Computed values

BaIr4Si4 (I4/m), (001) surface, 6.1 Å film by DFT-HSE06 -> calculated energy gap 0.0 eV
SrCa3Ag8Al8 (I4mm) by PET-MAD-S 1.6 (machine-learned potential) -> Hill-averaged shear modulus G_H 18.90 GPa, E_Hill 51.57 GPa, maximum phonon frequency at Γ (simulation cell) 285.9 1/cm, ΔH_mix relative to SrAg2Al2 (P4/nmm) and CaAg2Al2 (P4/nmm) 2.455 meV per atom, Poisson's ratio (Voigt–Reuss–Hill average) 0.364, longitudinal wave speed c_L in a polycrystal 4.179 km/s
PuOBr (P4/nmm), (100) surface, 10.1 Å film by HSEsol -> largest on-site spin moment 4.348 μB
HfZrSe2Te2 (Pm), atomically thin sheet, 2 layers by HSE06+D3(BJ) -> calculated minimum direct band gap 0.379 eV
Cd2SSe (Cm), neutral S monovacancy (VS) (site 2 of 2), 32-atom cell by DFT-HSE06 -> average outward relaxation of the first-neighbor shell around the defect -0.173 Å, largest host-atom relaxation distance 0.829 Å
InGaSTe (P-3m1), sheet, 1 layer by r²SCAN+rVV10 (remark: doubtful) -> VBM depth below vacuum 5.2 eV
InGaP2 (R-3m), Cd substituting for In, 1 in 8 by B3PW91 -> calculated largest spacing between adjacent energy levels near the Fermi level 0.316 eV, calculated E_LUMO − E_HOMO 0.000 eV; vs expt.: undoped InGaP2 (phase not stated): band gap 1.86 eV (lattice-matched to GaAs; varies with ordering)
CdHgZnSe3 (Cm) by DFT (LDA) (remark: doubtful: it includes the strain energy of another functional's geometry) -> ΔE_f -0.4 eV per atom
ZrGe2N4 (R3m), substitutional Sn impurity at the Ge site (SnGe) (3-fold site), 1 in 8 by DFT-r2SCAN -> unit cell dimension a 6.082 Å, c-axis length 15.19 Å, average distance from the impurity site to the 3 nearest atoms 2.044 Å, lattice volume change on a per-atom basis 1.685 %
Co11Pb5 (Pm-3m) by SevenNet-0 (machine-learned potential) -> Poisson's ratio (Voigt–Reuss–Hill average) 0.462, longitudinal wave speed c_L in a polycrystal 3.548 km/s, polycrystalline transverse sound velocity 0.944 km/s, Θ_D (elastic) 130.7 K
Ti3Ge (Cmcm) by DFT-r2SCAN -> electronic DOS in a window of about ±0.2 eV centered on the Fermi energy 0.748 states/eV per atom
RhNiCu2 (I-4m2), (100) surface, 7.3 Å film by DFT-r2SCAN -> net magnetic moment μ 0.4 μB per atom
YIr2P2 (P4/nmm) by r²SCAN+D3(BJ)-ATM -> electronic DOS in a window of about ±0.2 eV centered on the Fermi energy 0.340 states/eV per atom
PtNiGe2 (P2_1/m), (010) surface, 9.0 Å film by DFT-PBEsol -> surface energy γ 1.6 J/m^2
hexagonal La2O3 by DFT-PBEsol -> V/N 16 Å^3/atom; vs expt.: La2O3 (Ia-3): volume 18.62 Å³/atom (diffraction)
In4TeSe2S, atomically thin sheet by DFT-r2SCAN -> VBM depth below vacuum 6.1 eV
PbOsO3 (I4_1/amd), neutral Os self-interstitial (Os_i), 40-atom cell, from the pure elements by DFT-HSE06 (remark: doubtful: it includes the strain energy of another functional's geometry) -> ΔE_f 4.0 eV
Ir6InAl (P4/mmm) by DFT (LDA) -> electronic DOS in a window of about ±0.4 eV centered on the Fermi energy 0.972 states/eV per atom
YCuSb2 (P4/nmm), (100) surface, 10.6 Å film by rev-vdW-DF2 (remark: doubtful: it includes the strain energy of another functional's geometry) -> surface energy γ 1.0 J/m^2
Ba2SrTeO6 (R-3), substitutional Ag impurity at the Sr site (AgSr), 1 in 4 by DFT-r2SCAN -> calculated largest spacing between adjacent energy levels near the Fermi level 3.211 eV, calculated E_LUMO − E_HOMO 0.000 eV
TiZr3Pd2 (P4mm) by PET-OMAD-S (machine-learned potential) -> B_0 126 GPa
MgCd2HgTe4 (R3m), (11-20) surface, 4.6 Å film by DFT-HSE06 -> calculated minimum direct band gap 2.672 eV
Mg2CoBr6 (P-31m), atomically thin sheet, 2 layers by r²SCAN+rVV10 -> m_e* 3.12 mₑ
Ag7Al3 (Pmm2) by PET-MAD-S 1.6 (machine-learned potential) (remark: without LO-TO splitting) -> highest phonon wavenumber at q = 0 (without LO–TO splitting) 272 1/cm